Computed values

Compound	Symmetry	Case	Theory	Remark	Result	experimental value
CaCe$_{3}$S$_{4}$	Cmmm, orthorhombic	-	PBEsol	-	formation energy -2.07 eV per atom	-
IrPtCu	C2/m, monoclinic	-	PBEsol	-	ρ 18.23 g/cm^3; mean NN distance 2.634 angstrom; unit cell dimension a 11.78 angstrom; b-axis lattice constant 2.684 angstrom; c 5.315 angstrom; interaxial angle β in the conventional cell 102.2 deg	-
Te$_{2}$As$_{2}$S	-	nanosheet, 2L, θ = 180°, Te atop S	rVV10	-	calculated VBM–CBM gap 0.70 eV	-
ordered Hf$_{0.5}$Zr$_{0.5}$In$_{3}$	I4mm, tetragonal	m/n superlattice, m = 1, n = 1	PBEsol	-	mean atomic volume 21.4 A^3/atom	-
WPt2	Immm	-	revTPSS	-	DOS within ~0.4 eV of E$_{F}$ 0.528 states/eV per atom	-
NiAs-type TiS	-	-	PET-MAD-S 1.6 (machine-learned potential)	-	mean atomic volume 14.9 A^3/atom	volume = 15.18 Å³/atom (diffraction)
NbVSe$_{4}$	R3m, rhombohedral	m/n superlattice, m = 2, n = 2	rev-vdW-DF2	-	DOS within ~0.4 eV of E$_{F}$ 0.608 states/eV per atom; spin polarization near E$_{F}$ -2.72 %; highest spin moment of any atom 0.759 Bohr magnetons	-
Hf$_{2}$Sc$_{2}$IrNi$_{2}$Zn	R3m, rhombohedral	m/n superlattice, m = 4, n = 4	MACE-MPA-0 (machine-learned potential)	-	formation energy -0.57 eV per atom	-
ordered Li$_{0.5}$Na$_{0.5}$TaSe$_{3}$	Amm2, orthorhombic	-	AM05	-	hole conductivity effective mass (directional harmonic mean) 0.821 m₀	-
PtWSe$_{4}$	R-3m, rhombohedral	m/n superlattice, m = 2, n = 2	vdW-DF3-opt1	-	DOS within ~0.4 eV of E$_{F}$ 0.343 states/eV per atom	-
MnCrB$_{4}$	P6/mmm, hexagonal	m/n superlattice, m = 2, n = 2	HISS	-	magnetic moment per atom 0.87 μB per atom	-
ordered TaTeSe$_{1.5}$S$_{1.5}$	Pm, monoclinic	m/n superlattice, m = 1, n = 1	PBEsol	-	DOS within ~0.4 eV of E$_{F}$ 0.311 states/eV per atom	-
TiCrAu$_{10}$	Pmmm, orthorhombic	m/n superlattice, m = 1, n = 1	PET-OMat-S (machine-learned potential)	-	formation energy -0.09 eV per atom	-
LaCoSiP	P4/nmm	-	BLYP	doubtful: it includes the strain energy of another functional's geometry	formation energy -0.82 eV per atom	-
Zr2WSi2	P4/mbm	-	PBEsol	-	formation energy -0.81 eV per atom	-
ordered CoSi$_{0.5}$Ge$_{0.5}$	Pm, monoclinic	m/n superlattice, m = 4, n = 4	r²SCAN	-	ρ 7.413 g/cm^3; mean NN distance 2.320 angstrom; unit cell dimension a 4.845 angstrom; b-axis lattice constant 3.670 angstrom; c 11.21 angstrom; interaxial angle β in the conventional cell 100.6 deg	-
CoNiPt$_{2}$	Pmmm, orthorhombic	m/n superlattice, m = 4, n = 4	PBEsol	-	calculated VBM–CBM gap 0.00 eV	-
Sc$_{4}$Co$_{3}$Ga	P4/mmm, tetragonal	-	PBEsol	-	mean atomic volume 15.5 A^3/atom	-
SnPbMg$_{2}$Se$_{2}$Te$_{2}$	P3m1, trigonal	m/n superlattice, m = 1, n = 1	PBEsol	-	electron effective mass m* 0.32 m₀	-
ordered Ba$_{0.5}$Sr$_{0.5}$Se$_{2}$Te	P-4, tetragonal	m/n superlattice, m = 1, n = 1	MACE-MPA-0 (machine-learned potential)	-	mean atomic volume 30.1 A^3/atom	-
MnCr	Pm-3m, cubic	m/n superlattice, m = 1, n = 1	LDA	-	DOS within ~0.4 eV of E$_{F}$ 1.550 states/eV per atom; highest spin moment of any atom 0.000 Bohr magnetons	-
VFeNi$_{2}$	P4/mmm, tetragonal	-	PET-OMat-S (machine-learned potential)	-	c$_{44}$ 144.5 GPa; highest Gamma-point phonon wavenumber of the calculated cell 270.4 cm^-1; ν (Hill average) 0.236; polycrystalline longitudinal elastic wave velocity v$_{l}$ 6.131 km s⁻¹; polycrystalline shear wave velocity 3.605 km s⁻¹; Debye temperature from elastic constants 529.8 K	-
FeIr$_{4}$ZnGa$_{2}$	P4/mmm, tetragonal	-	HISS	-	calculated VBM–CBM gap 0.00 eV	-
Mg$_{2}$NiAl	P6$_{3}$/mmc, hexagonal	-	r2SCAN-L	-	calculated VBM–CBM gap 0.00 eV	-